Crystal & Space group & Case & Theory & Remark & Result & experimental value \\
\hline
Zn$_3$Mg$_3$TeSe$_5$ & P31m & - & PET-OMat-S+D3(BJ) (machine-learned potential) & - & bulk modulus K 53 GPa & - \\
Cr$_2$WSi$_6$ & C222 & - & LDA & doubtful: the gap is so narrow that the bands may be crossed or inverted & theoretical band gap 0.13 eV & - \\
In$_3$AlN$_2$As$_2$ & P3m1 & - & PBE & - & theoretical band gap 0.00 eV & - \\
CuPdGe$_4$ & R$\bar{3}$m & - & PET-OMat-S (machine-learned potential) & - & enthalpy of formation -0.04 eV/atom & - \\
(11$\bar{2}$0)-oriented CdCaF$_4$ surface & R$\bar{3}$m & 7.6-Å-thick slab & PBE & - & theoretical direct gap E$_g$,dir 4.260 eV & - \\
CsKBa4As2Br4 & Imm2 & - & PET-OMat-S (machine-learned potential) & - & bulk modulus K 20 GPa & - \\
AlAs & I$\bar{4}$m2 & neutral vacant As site, biaxially strained by -1% in the (001) plane, supercell of 32 atoms, aluminum-rich & PBEsol & - & E$_{form}$ 2.85 eV & - \\
Al$_6$GaBP$_8$ & P$\bar{4}$2m & neutral vacant P site (next to 1 B), 32-atom cell, chemical potentials of the pure elements & MACE-MPA-0 (machine-learned potential) & - & E$_{form}$ 2.68 eV & - \\
monoclinic PdTiMoS6 & Cm, monoclinic & antimony substitutional on sulfur (Sb_S) (site 4 of 6), 1/18 substitution & rev-vdW-DF2 & doubtful: it includes the strain energy of another functional's geometry & ΔE$_{sub}$ 1.21 eV & - \\
TaNbC & P31m & - & LAK & - & density of states within about 0.4 eV of the Fermi energy 0.368 states/eV per atom & - \\
ZnWO4 & P2/c & (001) surface, 9.8 Å film & PBE & doubtful: it includes the strain energy of another functional's geometry & γ$_{surf}$ 0.85 J/m2 & - \\
GaInPAs & R3m & Al replacing Ga, on 1 of 7 sublattice sites & PET-OMAD-S (machine-learned potential) & - & ΔE$_{sub}$ -0.34 eV & - \\
orthorhombic LaScO3 & Pnma & (001) surface, 5.7 Å film & PBE & - & theoretical direct gap E$_g$,dir 3.293 eV & bulk LaScO3 (Pnma): band gap = 6.0 eV (onset of optical conductivity) \\
(11$\bar{2}$0)-oriented AlInAsSb surface & P3m1 & 13.0-Å-thick slab & HSEsol & - & E$_{vac}$ − E$_{VBM}$ 5.32 eV & - \\
InGaSeTe & R3m & sheet, 1 layer & PBE+D3(BJ) & - & mean nearest-neighbour distance 2.635 angstrom; geometric thickness (center to center of the outermost atoms) 5.242 angstrom; cell parameter a 4.030 angstrom & - \\
LaLuY2O6 & P3m1 & - & WC & doubtful: it includes the strain energy of another functional's geometry & enthalpy of formation -3.64 eV/atom & - \\
Sb$_2$Se$_3$ & Pnma & two-dimensional structure, 2-layer stack & RPBE+D3 & - & electron effective mass m* 0.20 m_e & - \\
(110)-oriented Si$_3$C$_2$Ge surface & C222$_1$ & 9.1-Å-thick slab & PBE & - & E$_{vac}$ − E$_{VBM}$ 4.72 eV & - \\
Ga2AlSb3 & Cm & neutral Ga-on-Al antisite, 30-atom cell, from the pure elements & PBEsol & - & E$_{form}$ -0.02 eV & - \\
(100)-oriented HfSiSe surface & P4/nmm & 7.2-Å-thick slab & r²SCAN & - & mean nearest-neighbour distance 2.599 angstrom; separation of the film's two opposite outermost atomic planes 5.965 angstrom; shortest interatomic contact 2.457 angstrom & - \\
HfZrTi2O8 & P-4m2 & - & LDA+U & doubtful: the cell and its end members may not have kept one structure & alloy formation enthalpy from the P$\bar{4}$m2 parent compounds HfZr$_3$O$_8$ and HfTi$_3$O$_8$ 20.77 meV atom⁻¹ & - \\
YCoC2 & Amm2 & (010) surface, 4.5 Å film & r²SCAN & - & E$_{vac}$ − E$_F$ 3.95 eV & - \\
(11$\bar{2}$0)-oriented Cu$_2$SeBr surface & R3m & 7.7-Å-thick slab & rSCAN & - & density of states within about 0.2 eV of the Fermi energy 0.498 states/eV per atom & - \\
Mo$_3$TiN$_4$ & P$\bar{3}$m1 & biaxially strained by +2% in the (0001) plane & LDA & - & density of states within about 0.4 eV of the Fermi energy 0.413 states/eV per atom & - \\